Calculated properties

Crystal, Space group, observed, Method, Result
cotunnite-type lead bromide, -, formation enthalpy -279 kJ/mol, "r2SCAN, corrected for spin-orbit coupling", energy of formation -1.0 eV/atom
MoSi2-type Hf2Cu, "I4/mmm, No. 139", volume 18.64 Å³/atom (diffraction), rev-vdW-DF2, volume 18 Å³/atom